In the lab, PdGe (Pnma) shows a volume of 15.75 Å³/atom (diffraction). GGA-PBEsol gives MnP-type palladium monogermanide a V/N of 15.8 Å³/atom.

GFN1-xTB (tight binding) gives CuAgCl2 in P-4m2 (at 2 GPa) (remark: doubtful: it relaxed to a cell whose proportions differ from the given one's by over 8%; without LO-TO splitting) an ω_max(Γ) of 254 cm-1.

GGA-PBE gives FeCoB2 in Amm2 (-2% uniaxial strain along [100]) a longest B bond length in the first coordination shell of 1.816 Å and a ⟨ε_⊥⟩ of 0.753 %.

GGA-PBEsol predicts that Pd₃Pt₃CoMn in P4̄m2, no. 115 has a net magnetic moment μ of 0.94 μB per atom.

GGA-PBEsol predicts that Mg2InAl3O8 in R-3m (-4.5% biaxial strain in the (10-10) plane, other dimensions held) has a strain energy per atom of 63.57 meV/atom and an average of the two in-plane principal stresses (tension taken as positive) of -23.71 GPa.

PBE+D3(BJ) gives Bi₂Y₂SbCl in P3m1, no. 156 a V/N of 31.1 Å³/atom.

DFT-LDA gives titanium in I4/mmm, no. 139 an electronic DOS in a window of about ±0.4 eV centered on the Fermi energy of 1.906 states/eV per atom.

HSE03 gives SnCr₃O₈ in C2/m, no. 12 a maximum atom-resolved spin moment of 2.217 μ_B.

In the lab, unstrained GaTh (Pnma) shows a volume of 25.58 Å³/atom (diffraction). PET-MAD-S 1.6 (machine-learned potential) predicts that GaTh in Pnma, no. 62 (+0.75% uniaxial strain along [001]) has a V/N of 24.9 Å³/atom.

r²SCAN predicts that Na2O in Fm-3m (remark: without LO-TO splitting) has an ω_max(Γ) of 298 cm-1.

Experiment gives FeBaO3 (Pm-3m) a saturation moment per atom of 0.7 μB (cubic perovskite, powder, in a saturating field, magnetisation). r²SCAN predicts that cubic FeBaO₃ in Pm3̄m, no. 221 has a net magnetic moment μ of 0.79 μB per atom.

GGA-PBEsol predicts that WSeO₆ in P4mm, no. 99 has a V/N of 13.0 Å³/atom.